First-principles data

NaLiGa2Te4 (P-42c)
functional: GGA-PBEsol
remark: doubtful
mean electron effective mass: 0.36 electron masses

Fe (iron) (I4/mmm), -1% biaxial strain in the (100) plane
functional: GGA-PBE
theoretical band gap: 0.00 eV
lab value: unstrained Fe (phase not stated): band gap = 0 eV (a metal, no gap)

fcc iridium (Fm-3m)
functional: GGA-PBEsol
density of states within about 0.2 eV of the Fermi level: 0.971 states/eV per atom
mean Fermi velocity: 7.490 10⁵ m/s
Drude plasma energy (mean over directions): 10.40 eV
resistivity times mean free path, ρλ (mean over directions): 3.761 10⁻¹⁶ Ω m²
lab value: Ir (Fm-3m): product of resistivity and mean free path = 3.8 10⁻¹⁶ Ω m² (film, 295 K, by Fuchs' model, Fuchs-Sondheimer fit of resistivity against thickness)

Mn2Pd3Ni3 (P4mm)
functional: GGA-PBEsol
density of states within about 0.2 eV of the Fermi level: 0.994 states/eV per atom
spin polarisation near the Fermi level: -8.50 %
largest spin moment on one atom: 3.532 μB

ZrSnO4 (P-3m1), -1.5% biaxial strain in the (0001) plane
functional: GW (G0W0@PBE)
theoretical band gap: 3.93 eV

MnPtNi2 (Cmmm)
functional: LDA (VWN)
remark: not the ground state
density of states within about 0.2 eV of the Fermi level: 1.069 states/eV per atom
mean Fermi velocity: 2.816 10⁵ m/s
spin polarisation near the Fermi level: 2.87 %
largest spin moment on one atom: 3.321 μB

Cu2CoPtAl4 (Cmmm)
functional: GGA-PBEsol
lattice constant a: 5.890 Å
lattice constant b: 11.78 Å
lattice constant c: 2.964 Å
density: 7.896 g/cm³
mean distance to the nearest neighbour: 2.521 Å
shortest distance from Pt to its first shell of neighbours: 2.605 Å

TiZrS4 (P3m1)
functional: PBE+D3(BJ)
lowest optical phonon at the zone centre (negative if imaginary): 20.26 cm⁻¹

LaAu (Cmcm), -1% biaxial strain in the (001) plane
functional: GGA-PBEsol
volume: 26.4 Å³ per atom

Ni4ZnPb (P-6m2)
functional: r²SCAN
theoretical band gap: 0.00 eV

LaScHf2O7 (C2)
functional: RPBE
remark: doubtful: it includes the strain energy of another functional's geometry
formation energy: -3.31 eV per atom

ordered Sn0.5Ge0.5Se0.25S0.25Te0.5 (Pm)
functional: rev-vdW-DF2
volume: 27.7 Å³ per atom

SnC7 (P-43m)
functional: GFN1-xTB (tight binding)
remark: without LO-TO splitting
highest zone-center phonon frequency: 1262 cm⁻¹

calcite-type manganese carbonate, -1.5% biaxial strain in the (10-10) plane
functional: r²SCAN
largest spin moment on one atom: 4.555 μB
energy relative to the unstrained cell: 2.590 meV/atom
mean in-plane stress, positive in tension: -2.739 GPa
lab value: unstrained MnCO3 (calcite, R-3c): ordered moment = 5 μB (for Mn)

AgCu2Sn (P-6m2)
functional: PET-OMat-S (machine-learned potential)
shear modulus (Hill average): 13.50 GPa
Young's modulus (Hill average): 38.47 GPa
elastic constant C11: 87.74 GPa
elastic constant C12: 80.61 GPa
elastic constant C13: 78.31 GPa
elastic constant C33: 138.6 GPa

HfZrTiN3 (P3m1)
functional: GGA-PBEsol
volume: 10.8 Å³ per atom